First-principles data

crystal, space group, method, remark, result, lab value
MgMnTi₂O₆, "R3, #146", r²SCAN+U, -, site magnetic moment (max.) 4.14 Bohr magnetons; μ_0M_s 0.00 T; min(E_non-FM) − EFM -3 meV per magnetic atom, -
Ba₂CdRuO₆, "Fm-3m, #225", r²SCAN, -, site magnetic moment (max.) 1.07 Bohr magnetons; μ_0M_s 0.16 T; absolute spin polarisation at the Fermi level 100 %; min(E_non-FM) − EFM 11 meV per magnetic atom, -
Ca₄Fe₉O₁₇, "P1, #1", r²SCAN+U, the magnetic order is undecided, site magnetic moment (max.) 3.98 Bohr magnetons; μ_0M_s 0.00 T; min(E_non-FM) − EFM -96 meV per magnetic atom, -
Mn₂Co₃Al, "Cmmm, #65", r²SCAN, -, site magnetic moment (max.) 2.95 Bohr magnetons; μ_0M_s 1.38 T; absolute spin polarisation at the Fermi level 66 %; min(E_non-FM) − EFM 50 meV per magnetic atom, -
Mg2V4O9, C2/c, r²SCAN+U, -, site magnetic moment (max.) 1.45 Bohr magnetons; μ_0M_s 0.00 T; min(E_non-FM) − EFM -2.2 meV per magnetic atom, -
CeNiBC, P4/nmm, r²SCAN, the magnetic order is undecided, site magnetic moment (max.) 0.27 Bohr magnetons; μ_0M_s 0.09 T; absolute spin polarisation at the Fermi level 52 %; min(E_non-FM) − EFM 2 meV per magnetic atom, -
Y₂Co₂SiC, "Immm, #71", r²SCAN, -, site magnetic moment (max.) 0.82 Bohr magnetons; μ_0M_s 0.00 T; absolute spin polarisation at the Fermi level 0.00 %; min(E_non-FM) − EFM -34 meV per magnetic atom, -
Mn₃WO₆, "R-3, #148", r²SCAN+U+rVV10, the magnetic order is undecided, site magnetic moment (max.) 4.13 Bohr magnetons; μ_0M_s 0.00 T; min(E_non-FM) − EFM -15 meV per magnetic atom, "Mn3WO6 (Ni3TeO6-type, R3): ordered moment 4.4 μB (for Mn, 5 K, neutron powder diffraction)"
Co3Ga2, P4/mmm, r²SCAN, the magnetic order is undecided, site magnetic moment (max.) 2.19 Bohr magnetons; μ_0M_s 0.49 T; absolute spin polarisation at the Fermi level 30 %; min(E_non-FM) − EFM 73 meV per magnetic atom, -
KCrV₂O₇, "P2/c, #13", HSE, the magnetic order is undecided, site magnetic moment (max.) 2.42 Bohr magnetons; μ_0M_s 0.26 T; min(E_non-FM) − EFM 0.0 meV per magnetic atom, -
Ni5(PO4)4, P-1, r²SCAN+U, -, site magnetic moment (max.) 1.72 Bohr magnetons; μ_0M_s 0.00 T; min(E_non-FM) − EFM -3 meV per magnetic atom, -
LuMoO₄, "C2/c, #15", r²SCAN+U, -, site magnetic moment (max.) 0.49 Bohr magnetons; μ_0M_s 0.00 T; min(E_non-FM) − EFM -3 meV per magnetic atom, -
pyrochlore Y₂Ir₂O₇, -, r²SCAN, -, site magnetic moment (max.) 0.50 Bohr magnetons; μ_0M_s 0.18 T; absolute spin polarisation at the Fermi level 88 %; min(E_non-FM) − EFM 7 meV per magnetic atom, -
CsCl-type YIr, -, r²SCAN, the magnetic order is undecided, site magnetic moment (max.) 0.22 Bohr magnetons; μ_0M_s 0.00 T; absolute spin polarisation at the Fermi level 0.00 %; min(E_non-FM) − EFM -3 meV per magnetic atom, -
Zr₅Co, "Cmcm, #63", r²SCAN, -, site magnetic moment (max.) 0.94 Bohr magnetons; μ_0M_s 0.00 T; absolute spin polarisation at the Fermi level 0.00 %; min(E_non-FM) − EFM -21 meV per magnetic atom, -
LaAc₃, "P6₃/mmc, #194", r²SCAN, the magnetic order is undecided, site magnetic moment (max.) 0.32 Bohr magnetons; μ_0M_s 0.09 T; absolute spin polarisation at the Fermi level 9 %; min(E_non-FM) − EFM 2 meV per magnetic atom, -